Calculations on AgAlSi₂S₆ (space group P-4n2, tetragonal) with PBE yield an atomic volume of 24.5 Å³ per atom.
With r2SCAN, we obtain for PtZn2In (space group Cmcm) a shear modulus of 27 GPa and a Young's modulus of 72 GPa.
Calculations on Ca₃As₄ (space group Fdd2, orthorhombic) with G0W0@r2SCAN yield a minimum over k of Ec(k) − Ev(k) in r2SCAN-based G0W0 of 1.51 eV and a smallest vertical gap minus band gap by single-shot GW on r2SCAN orbitals of 0.29 eV.
With r2SCAN, we obtain for CsBiF₄ (space group R-3m, rhombohedral) a density of 5.84 g/cm^3, an energy relative to the most stable decomposition products of 41 meV/atom and a cohesive energy of 3.81 eV/atom.
Calculations on K₄Li₃As₇Te₇O₄₂ (space group P3, trigonal) with r2SCAN+rVV10 yield a magnetic moment of 0.00 μB/atom.
When Bi2NiMnO6 (monoclinic double perovskite, C2) is measured, the saturation moment per atom is 0.41 μB (ceramic, 5 K, magnetic hysteresis loop). Calculations on bismuth nickel manganese oxide (space group I4/m, tetragonal) with PBE yield a magnetic moment of 0.50 μB/atom.
With r2SCAN, we obtain for CuF₄ (space group Cmce, orthorhombic) a magnetic moment of 0.00 μB/atom.
With PBEsol, we obtain for arsenopyrite-type FeSbS an E_form of -0.49 eV/atom.
Calculations on LiCoAlF₆ (space group R3, rhombohedral) with r2SCAN+U (remark: the magnetic order is undecided) yield a magnetic moment of 0.00 μB/atom.
Calculations on In₂CrAsTe₃ (space group R3m, rhombohedral) with r2SCAN (remark: the magnetic order is undecided) yield a site magnetic moment (max.) of 3.32 μB, a magnetic polarization J of 0.00 T and an E(lowest non-FM order) − E(FM) of 0.0 meV per magnetic atom.
Calculations on RbNaSn₂O₃ (space group R32, rhombohedral) with r2SCAN yield an E_form of -1.56 eV/atom.
Calculations on IrPtBe₂ (space group Fm-3m, cubic) with PBE yield a density of 15.07 g/cm^3, an energy relative to the most stable decomposition products of -55 meV/atom, a cohesive energy of 5.78 eV/atom and a density of states at the Fermi energy of 0.19 per eV per atom.
Calculations on La₂NiFeO₆ (space group Pmma, orthorhombic) with r2SCAN+U (remark: the magnetic order is undecided) yield a magnetic moment of 0.60 μB/atom.
As measured, NbN (hexagonal epsilon-NbN, P63/mmc) has a shear modulus of 200.5 GPa (ceramic, 300 K, ultrasonic interferometry). As measured, NbN (ε, hexagonal, P63/mmc) has a Young's modulus of 480 GPa. Calculations on hexagonal ε-niobium(III) nitride with r2SCAN yield a shear modulus of 221 GPa and a Young's modulus of 543 GPa.
With r2SCAN, we obtain for CrB₃Se₆ (space group P6₃/m, hexagonal) an atomic volume of 23.5 Å³ per atom.
Calculations on Li₅InTe₄ (space group I-4, tetragonal) with HSEsol yield an atomic volume of 28.0 Å³ per atom.
With r2SCAN, we obtain for Li₂Ba₂LaN₃ (space group P3m1, trigonal) an atomic volume of 20.7 Å³ per atom.
Measurements on MnTe0.5Se0.5 (alloy, P63mc) find a band gap of 2.7 eV (film, UV-visible optical transmission). With HSE06, we obtain for ordered MnTe₀.₅Se₀.₅ (space group R3m, rhombohedral) a computed bandgap energy of 2.42 eV.
Calculations on CsGa3As2Se2 (space group I-4m2) with HSE06 yield a computed bandgap energy of 1.61 eV.
Calculations on BaLa2Si2O8 (space group R-3m) with the learned potential PET-MAD, at its own relaxed structure and not DFT's yield a MLIP-relaxed volume of 13.16 Å³ per atom, a formation energy from a machine learning potential at its own optimized geometries of -3.434 eV/atom and a formation energy with respect to competing phases, with relaxations and energies from the same ML interatomic potential of 55 meV/atom.
Measurements on CrSi2 (P6222) find a formation enthalpy of -83.7 kJ/mol (298 K, Knudsen effusion mass spectrometry). Calculations on hexagonal chromium disilicide with PBE yield an E_form of -0.36 eV/atom.
With r2SCAN+U, we obtain for FeVO(PO4) (space group P-1) a density of 3.98 g/cm^3.
With r2SCAN, we obtain for Sc2TiCrC4 (space group Immm) (no spin) an E_form of -0.49 eV/atom.
In the lab, Tb2O3 (C-type (bcc), Ia-3) shows a formation enthalpy of -1827 kJ/mol (298.15 K). Calculations on diterbium trioxide (space group P6₃/mmc, hexagonal) with r2SCAN yield an E_form of -3.73 eV/atom.